Formula & Symmetry & System & Method & Remark & Result & experimental value \\
\hline
Ca$_2$NbO$_6$Sn & I4/m, tetragonal & - & TPSS & - & electronic DOS in a window of about ±0.2 eV centered on the Fermi energy 0.728 states/eV per atom & - \\
coloradoite (HgTe) & - & at 4 gigapascals & DFT-r2SCAN & without LO-TO splitting & highest-frequency Γ mode without LO–TO splitting 123 cm⁻¹ & HgTe (zinc blende, F-43m): highest zone-centre phonon = 116 cm⁻¹ (film, 1.5 K, resonant Raman scattering) \\
BN & Fmm2 & - & optB88-vdW & - & relative energy vs. the P63/mmc polymorph -0.53 meV per atom & - \\
Cd$_2$SeTe$_4$Zn$_3$ & Imm2, orthorhombic & - & DFT (LDA) & - & formation energy per atom -0.40 eV atom⁻¹ & - \\
GeNi$_2$Si & Pmn2$_1$, orthorhombic & -1% (001) biaxial strain & DFT-PBEsol & doubtful & strain energy 2.107 meV per atom & - \\
GaBNP & Pmm2 & on the lattice of AlBNP & r2SCAN+rVV10 & - & avg. NN distance r$_{NN}$ 1.762 Å; mean first-shell distance at the Ga site 1.738 Å & - \\
CdPbS$_2$ & R$\bar{3}$m, rhombohedral & - & DFT-r2SCAN & - & computed band gap 1.12 eV & - \\
Ge$_3$O$_8$Ti & C2/m, monoclinic & - & DFT-r2SCAN & - & effective mass of electrons 1.37 m₀ & - \\
AgAuS & Cmcm, orthorhombic & - & optB88-vdW & doubtful: it relaxed to a cell whose proportions differ from the given one's by over 8% & effective mass of electrons 0.09 m₀ & - \\
CdHgS$_4$Zn$_2$ & Cm, monoclinic & -1% (100) biaxial strain & Stillinger-Weber (force field) & - & V/N 22.0 A^3/atom & - \\
δ-NW & - & lattice parameters set to WC values & DFT-PBEsol & - & basal-plane ρλ 5.893 10⁻¹⁶ Ω m²; ρλ product along [001] 4.845 10⁻¹⁶ Ω m² & - \\
C$_4$Hf$_2$SiW & P3m1, trigonal & at 2 gigapascals & DFT-PBEsol & - & V/N 13.4 A^3/atom & - \\
Ca$_4$CrO$_6$ & C2/c, monoclinic & - & PBE+U & - & V/N 12.7 A^3/atom & - \\
AsIn$_3$P$_2$ & P3m1, trigonal & +1.5% (0001) biaxial strain & DFT-PBE & - & V/N 28.3 A^3/atom & - \\
CdZnSe2 & P-4m2 & - & DFT-r2SCAN & - & orientationally averaged effective hole mass (harmonic average) 0.253 m₀ & - \\
Al$_2$AsInN$_2$ & P3m1, trigonal & - & DFT-PBEsol & - & density ρ 5.014 g cm⁻³; avg. NN distance r$_{NN}$ 2.044 Å; lattice parameter a 3.066 Å; c 11.05 Å; mean distance between the nitrogen site and the 4 closest atoms 1.923 Å & - \\
AsIn$_3$PSb & Imm2, orthorhombic & +0.75% (100) biaxial strain & PET-MAD-S 1.6 (machine-learned potential) & - & strain energy 1.040 meV per atom; mean in-plane stress σ$_∥$ (positive = tensile) 0.745 GPa & - \\
AlAgCu2 & P-3m1 & - & EAM (force field) & - & V/N 14.6 A^3/atom & - \\
C$_3$Ge$_5$ & Pm, monoclinic & - & PET-MAD-S 1.6 (machine-learned potential) & - & softest optical mode frequency at q = 0 (negative if unstable) 100.2 cm⁻¹ & - \\
HfW2TiO8 & Cmm2 & +0.75% biaxial strain in the (001) plane & revPBE & - & computed band gap 0.00 eV & - \\
Cd3MnTe4 & Pmm2 & - & r2SCAN+rVV10 & - & effective mass of electrons 0.14 m₀ & - \\
Mg$_4$S$_3$Te & Pm, monoclinic & uniaxial [010] strain of +1.5% & DFT-r2SCAN & - & V/N 25.1 A^3/atom & - \\
TiMoCoPt & F-43m & - & DFT-PBE & not the ground state & electronic DOS in a window of about ±0.2 eV centered on the Fermi energy 1.217 states/eV per atom; average band velocity magnitude at E$_F$ 1.991 10⁵ m/s; DOS spin polarization near E$_F$ 32.09 %; largest single-site spin moment (m$_{max}$) 0.410 Bohr magnetons; directionally averaged bare plasma frequency 3.884 eV; direction-averaged ρλ 9.400 10⁻¹⁶ Ω m² & - \\
AlGaN$_2$ & Cm, monoclinic & -1% (010) biaxial strain & DFT-PBE & - & V/N 11.0 A^3/atom & - \\
PtSi$_2$Zr & Pmc2$_1$, orthorhombic & uniaxial [010] strain of +1% & DFT-PBEsol & - & V/N 16.2 A^3/atom & - \\
wurtzite AlSb & - & - & DFT-r2SCAN & doubtful: it includes the strain energy of another functional's geometry & formation energy per atom -0.27 eV atom⁻¹ & AlSb (F-43m): formation enthalpy = -0.26092 eV/atom (298 K) \\
GaN$_2$Y & R$\bar{3}$m, rhombohedral & - & PET-OMat-S (machine-learned potential) & without LO-TO splitting & highest-frequency Γ mode without LO–TO splitting 558 cm⁻¹ & - \\
InGa2N3 & P63mc & +2% uniaxial strain along [11-20] & GFN1-xTB (tight binding) & - & strain energy 2.022 meV per atom; uniaxial stress (+ tensile, − compressive) 2.273 GPa & - \\
O$_4$SiZr & Ima2, orthorhombic & at 3 gigapascals & DFT-r2SCAN & - & lattice parameter a 5.578 Å; lattice parameter b 10.38 Å; c 7.773 Å; density ρ 2.706 g cm⁻³; avg. NN distance r$_{NN}$ 1.719 Å; mean distance between the zirconium site and the 4 closest atoms 1.939 Å & O4SiZr (phase not stated) at ambient pressure: density = 4.69 g/cm³ \\
Cu$_6$GeZn & P$\bar{6}$m2, hexagonal & - & DFT-PBEsol & - & V/N 12.1 A^3/atom & - \\
HfO$_4$Ti & Pmmm, orthorhombic & +1.5% axial strain along [010] at fixed cross-section & DFT-r2SCAN & doubtful & effective mass of electrons 1.06 m₀ & - \\
In4GaAlN6 & P3m1 & - & GFN1-xTB (tight binding) & without LO-TO splitting & highest-frequency Γ mode without LO–TO splitting 512 cm⁻¹ & - \\